First-principles data

trigonal KSnAs [P3m1] / DFT (r2SCAN) / atomic volume 32 Å³ per atom; vs experimental value: KSnAs (P63mc): volume 31.21 Å³/atom (diffraction)
tetragonal K₄OCl₂ [I4/mmm] / DFT-PBEsol / C33 40.71 GPa / C44 7.39 GPa / isotropic Poisson ratio (VRH) 0.274 / vL (polycrystal) 4.023 km/s / polycrystalline transverse sound velocity 2.246 km/s / θD from the mean sound velocity 242.6 K
orthorhombic ordered MgS₀.₂Se₀.₈ [Immm], at p = 4 GPa / DD-RSH-CAM / theoretical Eg 3.2 eV
tetragonal TiAu₄ [I4/m] / hybrid DFT (HSE06) / softest optical mode frequency at q = 0 (negative if unstable) 68.17 cm-1
monoclinic Mg₂CdHgZn₂Te₆ [P2], biaxially strained by +2.4% in the (001) plane / DFT (r2SCAN) (remark: without LO-TO splitting) / highest phonon wavenumber at q = 0 (without LO–TO splitting) 252 cm-1
orthorhombic HgZn₂SSe₂ [Imm2] / PET-OMat-S+D3(BJ) (machine-learned potential) / softest optical mode frequency at q = 0 (negative if unstable) 30.57 cm-1 / direction-averaged lattice contribution to the thermal conductivity at 300 K 2.231 W/(m·K) / direction-averaged lattice contribution to the thermal conductivity at 300 K with every element isotopically pure 2.266 W/(m·K)
monoclinic ordered Hf₀.₅Ti₀.₅Te₂ [P2/m], at p = 6 GPa / HSE06+D3(BJ) (remark: without LO-TO splitting) / highest phonon wavenumber at q = 0 (without LO–TO splitting) 307 cm-1
monoclinic NO2 [P21/c], at 6 GPa / rVV10 (remark: without LO-TO splitting) / highest phonon wavenumber at q = 0 (without LO–TO splitting) 1706 cm-1; vs experimental value: NO2 (Im-3) at ambient pressure: highest zone-centre phonon 1724 cm⁻¹ (Raman)
rhombohedral BTe [R3̄m] / r²SCAN+D4 / atomic volume 21 Å³ per atom
tetragonal Ca₄BiTeSBr [I4̄m2] / BEEF-vdW (remark: doubtful) / hole effective mass (harmonic mean over directions) 0.503 m_e
tetragonal MgNbCo₂ [P4/mmm] / PET-OMat-S (machine-learned potential) / C44 61.73 GPa / isotropic Poisson ratio (VRH) 0.293 / vL (polycrystal) 5.144 km/s / polycrystalline transverse sound velocity 2.786 km/s / θD from the mean sound velocity 379.6 K
hexagonal TiCuIn [P6₃mc], in the unit cell of HfCuIn / hybrid DFT (HSE06) / theoretical Eg 0.0 eV
hexagonal PbAgBi [P6₃mc], in the unit cell of CdAgBi / DFT-PBEsol / density of states N(E) averaged over approximately EF ± 0.2 eV 0.350 states/eV per atom
tetragonal ordered Mg₀.₅Cd₀.₅S [P4̄m2] / DFT (r2SCAN) / a 4.086 Å / lattice parameter c 5.739 Å / ρ 3.481 g/cm3 / ⟨dNN⟩ 2.474 Å / shortest Cd nearest-neighbor distance 2.545 Å
Sb2ZrO5 [Cmc21] / DFT-PBEsol / atomic volume 14 Å³ per atom
trigonal InGaPAs [P3m1], biaxially strained by -0.8% in the (101̄0) plane / PET-OMAD-S (machine-learned potential) / softest optical mode frequency at q = 0 (negative if unstable) 31.75 cm-1
monoclinic Ba₂Bi₂O₂Te₃ [C2/m] / DFT-PBEsol / Voigt–Reuss–Hill shear modulus 20.18 GPa / polycrystalline Young's modulus (Hill) 50.91 GPa / isotropic Poisson ratio (VRH) 0.261 / vL (polycrystal) 2.994 km/s / polycrystalline transverse sound velocity 1.702 km/s
BaRu [P63/mmc] / DFT (LDA) / density of states N(E) averaged over approximately EF ± 0.2 eV 1.386 states/eV per atom / average Fermi velocity 3.561 10⁵ m/s
tetragonal LaOBr [P4/nmm] / DFT (r2SCAN) / a 4.141 Å / lattice parameter c 7.654 Å / ρ 5.940 g/cm3 / ⟨dNN⟩ 2.698 Å; vs experimental value: a = 4.145, c = 7.359 Å (diffraction), density 6.11 g/cm³ (PbFCl type, X-ray density from lattice constants, X-ray diffraction)
monoclinic NbWTiC₃ [Cm] / DFT-PBEsol / density of states N(E) averaged over approximately EF ± 0.2 eV 0.661 states/eV per atom / Voigt–Reuss–Hill shear modulus 140.2 GPa / polycrystalline Young's modulus (Hill) 361.9 GPa / direction-averaged Drude plasma frequency 3.119 eV / (ρλ)_avg over directions 12.85 10⁻¹⁶ Ω m² / isotropic Poisson ratio (VRH) 0.290
trigonal Cs₂KNb₃O₉ [P3m1] / DFT (r2SCAN) (remark: doubtful: the cell and its end members may not have kept one structure) / enthalpy of mixing ΔH_mix from the R3m end members KNbO₃ and CsNbO₃ 20.38 meV/atom
monoclinic Mo₂ReSSe₅ [Cm] / HISS+SOC / theoretical Eg 0.0 eV
orthorhombic BaGa₂Te₄ [Cccm] / DFT-PBEsol / theoretical Eg 0.3 eV
orthorhombic Si₃CSn₂ [Imm2] / mTASK / density of states N(E) averaged over approximately EF ± 0.4 eV 0.145 states/eV per atom